wurtzite AlN: theory against experiment

C11. Calculations give 372.9 GPa with DFT (PBE), 413 GPa with r2SCAN+D3, 383 GPa with vdW-DF3-opt2, 380.4 GPa with DFT (PBEsol), 385 GPa with PBE+D3(BJ), 385.4 GPa with PET-MAD-S 1.6+D3(BJ) (machine-learned potential), 408 GPa with B3LYP, 384 GPa with optB88-vdW, 393.9 GPa with DFT-LDA, 343 GPa with SevenNet-0 (machine-learned potential), 362 GPa with RPBE, 366 GPa with SevenNet-l3i5 (machine-learned potential), 408 GPa with PBE0 and 408 GPa with HSE06 hybrid DFT. Measurements give 410 GPa.

Shear modulus. Calculations give 121.1 GPa with DFT (PBE), 119.7 GPa with DFT (PBEsol), 107.5 GPa with MACE-MPA-0 (machine-learned potential), 133 GPa with r2SCAN meta-GGA, 128 GPa with MS2, 127.2 GPa with PET-MAD-S 1.6+D3(BJ) (machine-learned potential), 121.1 GPa with PW91, 132 GPa with HSE06+D3, 131 GPa with PBE0, 125 GPa with optB88-vdW, 119.9 GPa with vdW-DF-cx, 123.8 GPa with DFT-LDA, 132.7 GPa with r2SCAN+D3(BJ) and 135 GPa with SCAN. Experiment gives 131 GPa.

Static dielectric constant. Calculations give 8.107 with r2SCAN+D4, 8.14 with r2SCAN+rVV10, 8.176 with r2SCAN meta-GGA, 8.1 with HSEsol, 8.1 with HSE06 hybrid DFT, 8.732 with DFT (PBE), 8.14 with PBE0, 8.468 with DFT-LDA, 8.616 with PBE+D3(BJ)-ATM, 8.501 with PBE+D4, 7.84 with r2SCAN0, 8.627 with DFT (PBEsol), 8.824 with revPBE and 8.679 with PW91. In the lab it is 9 (approximate), 8.5 (hexagonal), 8.9 (hexagonal, at 1 MHz) and 8.8 (at 10 GHz).

Young's modulus. Calculations give 299.9 GPa with DFT (PBEsol), 306.2 GPa with PET-OMat-S+D3(BJ) (machine-learned potential), 327 GPa with HSEsol, 330 GPa with HSE06+D3, 302.7 GPa with RPBE+D3, 300.3 GPa with DFT (PBE), 327 GPa with PBE0, 329.3 GPa with r2SCAN meta-GGA, 300 GPa with revTPSS, 314.5 GPa with PET-MAD-S 1.6+D3(BJ) (machine-learned potential), 345 GPa with r2SCAN0, 293 GPa with RPBE, 310.8 GPa with DFT-LDA and 305 GPa with vdW-DF3-opt2. In the lab it is 308 GPa (ceramic, 298 K, dense), 350 GPa (hexagonal, ceramic, approximate), 320 GPa (295 K, ultrasonic pulse-echo overlap) and 345 GPa (bulk value).

C33. Calculations give 360 GPa with BEEF-vdW, 366 GPa with OFR2, 370.6 GPa with DFT-LDA, 363 GPa with rVV10, 325.9 GPa with SevenNet-0 (machine-learned potential), 309.9 GPa with CHGNet 0.3.0 (machine-learned potential), 384 GPa with r2SCAN+rVV10, 386 GPa with r2SCAN+D4, 355.1 GPa with DFT (PBE), 380 GPa with HSE06 hybrid DFT, 366.8 GPa with RPBE+D3, 347.6 GPa with SevenNet-l3i5 (machine-learned potential), 355.6 GPa with DFT (PBEsol) and 380 GPa with PBE0. Experiment gives 395 GPa (wurtzite).

C13. Calculations give 93.82 GPa with PET-OMAD-S (machine-learned potential), 107.3 GPa with DFT (PBEsol), 104.3 GPa with PBE+D3(BJ), 119 GPa with HSE06+D3, 105.1 GPa with r2SCAN meta-GGA, 91.9 GPa with RPBE, 108 GPa with r2SCAN+D4, 102.7 GPa with PBE+D3, 110 GPa with PBE0, 107.2 GPa with AM05, 97.33 GPa with DFT (PBE), 109.5 GPa with HSE06 hybrid DFT, 85.71 GPa with PET-OMat-S (machine-learned potential) and 99.35 GPa with rev-vdW-DF2. Experiment gives 99 GPa (wurtzite, 298 K) and 98.9 GPa (single crystal, 300 K).

Lattice thermal conductivity at 300 K. Calculations give 317 W/(m K) with PET-OMat-S+D3(BJ) (machine-learned potential), 332.9 W/(m K) with r2SCAN meta-GGA, 272.9 W/(m K) with PET-OMat-S (machine-learned potential), 332.9 W/(m K) with PET-OMAD-S+D3(BJ) (machine-learned potential), 309.9 W/(m K) with DFT (PBEsol), 291.9 W/(m K) with PET-OMAD-S (machine-learned potential), 284.6 W/(m K) with Boltzmann equation in PET-MAD, on a structure that the potential relaxed and DFT didn't, by the Boltzmann equation in a learned potential, 332.9 W/(m K) with Boltzmann equation in the hybrid HSE06, 281.3 W/(m K) with PET-MAD-S 1.6+D3(BJ) (machine-learned potential), 279.3 W/(m K) with PET-MAD-S 1.6 (machine-learned potential), 333.2 W/(m K) with Boltzmann equation in the hybrid HSE06, by the Boltzmann equation in HSE06 and 336.8 W/(m K) with Boltzmann equation in r2SCAN. Experiment gives 180 W/(m K) (thermal conductivity, wurtzite, ceramic), 285 W/(m K) (thermal conductivity, 300 K) and 170 W/(m K) (thermal conductivity, packaging ceramic).

Mean speed of sound. Calculations give 7.06 km/s with r2SCAN meta-GGA. Experiment gives 7.092 km/s (single crystal, average of measured single-crystal elastic constants).

Band gap. Calculations give 5.33 eV with mBJ, 6.28 eV with PBE0, 5.65 eV with GW (G₀W₀@PBE), 6.33 eV with GW (G₀W₀@HSE06), 4.67 eV with r2SCAN+SOC, 5.60 eV with HSE06 hybrid DFT, 4.85 eV with HLE17, on the r2SCAN structure, 5.76 eV with GW (G₀W₀@PBEsol), 6.74 eV with r2SCAN0, on the r2SCAN structure, 4.06 eV with DFT (PBE), 4.88 eV with r2SCAN meta-GGA, 4.23 eV with RPBE+D3, 5.85 eV with GW (G₀W₀@LDA) and 4.09 eV with DFT (PBEsol). In the lab it is 6.2 eV (2H, 300 K), 6.3 eV (2H wurtzite, direct) and 6.0 eV (hexagonal).

Longitudinal speed of sound. Calculations give 10.94 km/s with rSCAN, 10.54 km/s with DFT (PBE), 10.06 km/s with MEAM (force field), 10 km/s with MACE-MPA-0 (machine-learned potential), 9.834 km/s with CHGNet 0.3.0 (machine-learned potential), 10.9 km/s with HSE06 hybrid DFT, 10.5 km/s with PET-OMat-S+D3(BJ) (machine-learned potential), 10.55 km/s with revPBE+D3(BJ), 10.58 km/s with PW91, 10.92 km/s with r2SCAN meta-GGA, 10.11 km/s with SevenNet-0+D3(BJ) (machine-learned potential), 10.54 km/s with DFT (PBEsol), 10.48 km/s with PBEsol+D3 and 10.56 km/s with DFT-LDA. Measurements give 10.72 km/s (typical polycrystalline ceramic, density 3.23 g/cm3).